compound, symmetry, system, theory, calculated energy gap [eV], experiment
scandium indium nitride ScInN2, P4/mmm, -3% biaxial strain in the (001) plane, HSE06, 1.63, -
anatase-type ZrO2, I41/amd, -, HSE06, 5.60, ZrO2 (phase not stated): band gap = 5.8 eV (gate oxide)
gallium aluminum arsenide GaAlAs2, P3m1, at 8 GPa, GW (G0W0@PBE), 1.74, -
GaBP2, R3m, -, GW (G0W0@PBEsol), 0.99, -
rock-salt NbC, -, -0.75% uniaxial strain along [001], r2SCAN, 0.00, "unstrained NbC (Fm-3m): band gap = 0 eV (a metal, no gap)"
cuprite (Cu2O), -, +1% uniaxial strain along [001], GW (G0W0@PBEsol), 1.25, unstrained Cu2O (Pn-3m): band gap = 2.2 eV (0 K)
CaSiO3, R-3c, -, r2SCAN, 4.33, -
defect chalcopyrite HgAl2Se4, I-4, -, HSE06@PBE, 2.40, -